How well do first-principles methods describe NiPtF6 (R-3)?

### Volume
| source | value | notes |
|---|---|---|
| r²SCAN+U | 11.96 Å³/atom | calculated |
| HSE06 | 12.55 Å³/atom | calculated |
| r2SCAN | 11.89 Å³/atom | calculated |
| PBEsol | 11.92 Å³/atom | calculated |
| optPBE-vdW | 12.22 Å³/atom | calculated |
| SevenNet-0 (machine-learned potential) | 12.89 Å³/atom | calculated |
| HSEsol | 11.92 Å³/atom | calculated |
| AM05 | 12.22 Å³/atom | calculated |
| PBE | 12.74 Å³/atom | calculated |
| PBEsol+U | 11.86 Å³/atom | calculated |
| LDA | 10.78 Å³/atom | calculated |
| r²SCANh | 11.9 Å³/atom | calculated |
| BLYP | 12.84 Å³/atom | calculated |
| SevenNet-l3i5 (machine-learned potential) | 12.87 Å³/atom | calculated |
| measured | 12.00 Å³/atom | diffraction |